Crystal & Space group & Case & Theory & Remark & Result & measured \\
\hline
Cd₃SeTe₂ (112̄0) surface & #156 & 4.6 Å thick layer & PBE & - & nearest-neighbor distance averaged over all atoms 2.702 Å; vertical distance between the film's topmost and bottommost nuclei 2.974 Å; shortest interatomic contact 2.609 Å & - \\
HfSSe & P-3m1 & - & PBE+D3(BJ) & - & length of lattice vector a 3.653 Å; cell parameter along the c axis 11.85 Å; volumetric mass density 7.019 g/cc; nearest-neighbor distance averaged over all atoms 2.601 Å; mean bond length at the Se site for 3-fold coordination 2.654 Å & a = 3.682 Å (CdI2 type) \\
Ge₂SbAuTe₅ (112̄0) surface & #156 & 6.3 Å thick layer & PBE & - & work function φ 4.4 eV & - \\
Sr₂TiO₄ (strontium orthotitanate) & #69 & neutral vacancy on the Ti sublattice, 35-atom supercell, -2% in-plane biaxial strain, (110)-oriented in the ordered crystal's frame & PBE & - & average outward breathing displacement of the defect's nearest neighbours 0.122 Å; maximum displacement of a host atom from its unrelaxed position 0.208 Å & - \\
NbWGe2Si2 & Cm & (010) surface, 9.8 Å film & rev-vdW-DF2 & - & work function φ 4.7 eV & - \\
Cs₃La₂LuS₆ & #12 & - & HSE06 & doubtful: it includes the strain energy of another functional's geometry & mixing enthalpy with respect to R3̄m CsLuS₂ and R3̄m CsLaS₂ 10.47 meV per atom & - \\
NiCdZnSn (112̄0) surface & #156 & 6.3 Å thick layer & PBEsol & - & nearest-neighbor distance averaged over all atoms 2.490 Å; vertical distance between the film's topmost and bottommost nuclei 4.527 Å; shortest interatomic contact 2.409 Å & - \\
CSi₇ & #115 & P-for-Si substitution (site 2 of 4), on 1 of 28 sublattice sites & LAK & - & D(E) averaged from about 0.4 eV below to about 0.4 eV above E_F 0.104 states/eV per atom & - \\
ordered Sn₀.₂₅Si₀.₇₅ (112̄0) surface & #156 & 4.0 Å layer with hydrogen surface passivation & HSE06 & - & conduction band minimum below the vacuum level 2.4 eV & - \\
GeSi2N4 & Cc & neutral N vacancy (site 1 of 4), 28-atom cell & PBE & - & total spin magnetic moment of the cell 1 μ_B; maximum local spin moment 0.137 μ_B & - \\
Na₂Au (101) surface & #140 & 8.8 Å thick layer & PBEsol & - & work function φ 2.8 eV & - \\
GaAlO₃ & #146 & - & PBE+D3 & - & theoretical largest spacing between adjacent energy levels near the Fermi level 4.047 eV; theoretical gap between the highest occupied and lowest unoccupied levels 4.047 eV & GaAlO3 (alloy, R-3c): band gap 6.45 eV (film, XPS energy-loss onset) \\
ordered NiGe₀.₅Si₀.₅ (010) surface & #26 & 16.9 Å thick layer & PBE & doubtful: it includes the strain energy of another functional's geometry & γ_surf 1.9 J/m² & - \\
HfRu & - & (110)-oriented film, roughly 11 Å in thickness, outermost Hf sites occupied by Li & PBE & - & work function φ 3.9 eV & - \\
SnGe & R-3m & (11-20) surface, 8.8 Å film, hydrogen-capped & r²SCAN & - & ionization potential (IP) 4.7 eV & - \\
In₃Ga₂P₄As & #8 & neutral vacancy on the Ga sublattice (next to 4 P), 30 atoms per supercell, pure elements as reference & MACE-MPA-0 (machine-learned potential) & - & E_f 2.9 eV & - \\